D023 Pd3Tl: theory against experiment

Lattice constant a: calculated: PBEsol 4.101 Å; r2SCAN 4.14 Å | expt.: 4.117 Å (D023)
Lattice constant c: calculated: r2SCAN 15.43 Å; PBEsol 15.33 Å | expt.: 15.303 Å (X-ray and neutron powder diffraction); 15.274 Å (D023)